DFT results

| compound | symmetry | case | theory | remark | result | lab value |
|---|---|---|---|---|---|---|
| ordered W0.5Mo0.5SSe | P-6m2 | vanadium-for-W substitution (next to 6 S), 1/6 substitution | r2SCAN+rVV10 | - | unit-cell parameter a 3.240 Å; unit-cell parameter c 25.30 Å; average distance from the dopant site to its 6 nearest neighbors 2.374 Å; relative change in mean atomic volume -0.828 % | - |
| Cs2TlSb | P2_1/m | - | HSE06 | - | unit-cell parameter a 7.870 Å; unit-cell parameter b 4.805 Å; unit-cell parameter c 11.26 Å; conventional unit-cell parameter β 108.2 deg | - |
| NbVO5 | Pnma | Sc(Nb), 1/4 substitution | r2SCAN | - | unit-cell parameter a 12.02 Å; unit-cell parameter b 5.601 Å; unit-cell parameter c 7.041 Å; average distance from the dopant site to its 6 nearest neighbors 2.083 Å; relative change in mean atomic volume 2.654 % | - |
| RbScSe2O6 | P6_3mc | - | HSE06 | - | unit-cell parameter a 5.609 Å; unit-cell parameter c 12.70 Å | a = 5.593, c = 12.233 Å (298 K, diffraction) |
| Al4Zr2C5 | R-3m | F substituting for C (next to 3 Al and 3 Zr), 1 in 20 | r2SCAN | - | unit-cell parameter a 3.350 Å; unit-cell parameter c 41.18 Å; average distance from the dopant site to its 6 nearest neighbors 2.464 Å; relative change in mean atomic volume 0.850 % | - |
| Li2OsCl6 | R-3 | Al(Os), 1/4 substitution | r2SCAN+D3(BJ) | - | unit-cell parameter a 6.164 Å; unit-cell parameter c 17.10 Å; average distance from the dopant site to its 6 nearest neighbors 2.334 Å; relative change in mean atomic volume 0.036 % | - |
| Ti4IrAu | P4/mmm | Pt(Ir), 1/4 substitution | r2SCAN | - | unit-cell parameter a 3.054 Å; unit-cell parameter c 10.44 Å; average distance from the dopant site to its 8 nearest neighbors 2.704 Å; relative change in mean atomic volume 0.461 % | - |
| CoNiCu4 | R-3m | - | PBEsol | - | unit-cell parameter a 3.821 Å; unit-cell parameter c 18.73 Å; mass per unit volume 7.822 g/cm³; ⟨d_NN⟩ 2.337 Å; shortest interatomic distance 2.336 Å | - |
| Sb8TeSe2 | C2/m | - | r2SCAN+rVV10 | - | unit-cell parameter a 7.348 Å; unit-cell parameter b 4.263 Å; unit-cell parameter c 21.23 Å; mass per unit volume 6.331 g/cm³; ⟨d_NN⟩ 2.905 Å; mean nearest-neighbour (NN) distance of tellurium for a coordination number of 3 3.153 Å | - |
| Rh4CuAl5 | P4/mmm | - | r2SCAN | - | unit-cell parameter a 2.964 Å; unit-cell parameter c 14.97 Å | - |
| PdAgO2 | P2/m | - | r2SCAN | - | unit-cell parameter a 6.204 Å; unit-cell parameter b 3.021 Å; unit-cell parameter c 6.339 Å; mass per unit volume 7.747 g/cm³; ⟨d_NN⟩ 2.047 Å; conventional unit-cell parameter β 117.3 deg | - |
| Y5Ge3O | P6_3/mcm | N(O), 1/4 substitution | r2SCAN | - | unit-cell parameter a 8.436 Å; unit-cell parameter c 6.308 Å; average distance from the dopant site to its 6 nearest neighbors 2.454 Å; relative change in mean atomic volume 0.402 % | - |
| enargite-type Cu3SbS4 | - | Pt(Cu) (site 1 of 2), 1/12 substitution | r2SCAN | - | unit-cell parameter a 7.607 Å; unit-cell parameter b 6.509 Å; unit-cell parameter c 6.312 Å; average distance from the dopant site to its 4 nearest neighbors 2.328 Å; relative change in mean atomic volume 0.935 % | - |
| ordered Sr0.5Ca0.5Pt4B | P6/mmm | C(B), 25% C doping | r2SCAN | - | unit-cell parameter a 5.505 Å; unit-cell parameter c 7.502 Å; average distance from the dopant site to its 6 nearest neighbors 2.150 Å; relative change in mean atomic volume -0.266 % | - |
| Ca4LaY3Te8 | R-3m | Se(Te) (next to 3 Ca, 1 La and 2 Y), 1/16 substitution | r2SCAN | - | unit-cell parameter a 8.819 Å; unit-cell parameter c 21.98 Å; average distance from the dopant site to its 6 nearest neighbors 3.011 Å; relative change in mean atomic volume -1.189 % | - |
| Cs4In2S5 | P-1 | K(Cs) (4-fold site), 1/16 substitution | HSE06 | - | unit-cell parameter a 8.062 Å; unit-cell parameter b 9.764 Å; unit-cell parameter c 11.16 Å; average distance from the dopant site to its 4 nearest neighbors 3.354 Å; relative change in mean atomic volume -0.478 % | - |
| Ir2PdGa3 | P4/mmm | - | r2SCAN | - | unit-cell parameter a 2.915 Å; unit-cell parameter c 9.971 Å; mass per unit volume 13.72 g/cm³; ⟨d_NN⟩ 2.631 Å; shortest interatomic distance 2.613 Å | - |
| BaMnF4 | Cmc2_1 | Ni(Mn), 1/4 substitution | HSE06 | not the ground state | unit-cell parameter a 4.192 Å; unit-cell parameter b 15.05 Å; unit-cell parameter c 6.019 Å; average distance from the dopant site to its 6 nearest neighbors 2.024 Å; relative change in mean atomic volume -2.480 % | - |
| MnFe5Co2Ni2 | P4mm | Ir(Co) (next to 4 Co and 8 Fe), 10% Ir doping | PBEsol | doubtful | unit-cell parameter a 2.451 Å; unit-cell parameter c 17.57 Å; average distance from the dopant site to its 12 nearest neighbors 2.509 Å; relative change in mean atomic volume 0.483 % | - |
| BaLaTi2O5 | P4/mmm | K(Ba), 1/4 substitution | r2SCAN | - | unit-cell parameter a 3.971 Å; unit-cell parameter c 7.654 Å; average distance from the dopant site to its 12 nearest neighbors 2.902 Å; relative change in mean atomic volume -0.703 % | - |
| BaMnNiP2 | I-4m2 | Cr(Mn), 1/5 substitution | r2SCAN | - | unit-cell parameter a 3.784 Å; unit-cell parameter c 12.70 Å; average distance from the dopant site to its 4 nearest neighbors 2.247 Å; relative change in mean atomic volume 0.609 % | - |
| NbS2 | P-6m2 | - | r2SCAN+D3(BJ) | - | unit-cell parameter a 3.333 Å; unit-cell parameter c 24.06 Å | NbS2 (P-6m2): a = 3.31 Å (film, 1 layer) |
| IrPt7 | Fm-3m | - | r2SCAN | - | unit-cell parameter a 7.856 Å | - |
| Ba2In2Bi2P | C2/m | - | r2SCAN | - | unit-cell parameter a 13.17 Å; unit-cell parameter b 4.376 Å; unit-cell parameter c 8.694 Å | - |